First-principles data

At the LDA level, Mo4Se3Te5 (Cm) shows a computed largest energy gap near the Fermi level of 0.621 eV and a computed gap between the highest occupied and lowest unoccupied levels of 0.621 eV.
According to PBE, a (0001) slab of hexagonal NbSi2 (t_film = 6.6 Å) has a work function Φ of 4.07 eV. When NbSi2 (P6222) is measured, the work function is 4.19 eV (298 K).
According to MACE-MPA-0 (machine-learned potential), LaLuTa2O8 (#3) has a volume per atom of 13.3 Å^3/atom.
At the HSE06@PBE level, BAs (#156) shows a computed minimum vertical band gap of 1.099 eV. In experiments on BAs (F-43m), the smallest direct gap is 4.12 eV (298 K, ellipsometry).
According to PBE+rVV10L, a Se-for-S substitution (next to 1 Sn and 2 Zr) in ZrSnS4 (#74) (sublattice concentration 1/16) (remark: doubtful: it includes the strain energy of another functional's geometry) has an energy of substitution of 0.33 eV.
At the PBE+D2 level, a (001) slab of Mg3Zn2O5 (#71) (t_film = 15.1 Å) shows an ionization potential of 5.72 eV.
According to SevenNet-l3i5 (machine-learned potential), Sn2SeS3 (#166) has a Debye temperature derived from elastic moduli of 224.0 K.
At the r2SCAN level, a (110) slab of SrCaTe2 (#123) (t_film = 12.9 Å) shows a computed bandgap energy of 2.23 eV.
According to PBEsol, AlGa5P3As3 (Cm) has a volume per atom of 21.4 Å^3/atom.
According to r2SCAN, Al4B2O (#8) has a volume per atom of 15.1 Å^3/atom.
At the PBE level, B33 ZrNi shows a volume per atom of 16.8 Å^3/atom. When it is measured, the volume is 16.65 Å³/atom (diffraction).
According to PBE+D3(BJ), neutral interstitial H in TiMoS3Se (#156) (vs. pure elements, 24 atoms/cell) has a formation enthalpy of -0.06 eV.
At the PET-OMat-S (machine-learned potential) level, a (110) slab of PtNiGeSi (#25) (t_film = 4.7 Å) shows a surface formation energy of 0.53 J/m2.
According to SCAN, a (11-20) slab of InAlAsSb (#160) (t_film = 4.4 Å) has an ionization potential of 5.34 eV.
At the r²SCAN+rVV10 level, a (001) slab of V2Cl (#21) (t_film = 17.2 Å) shows a work function Φ of 4.57 eV.
According to PET-MAD-S 1.6 (machine-learned potential), an isolated sheet of HfS3 (#11) (layer count 1) (remark: doubtful: it includes the strain energy of another functional's geometry) has a formation enthalpy of -1.40 eV per atom.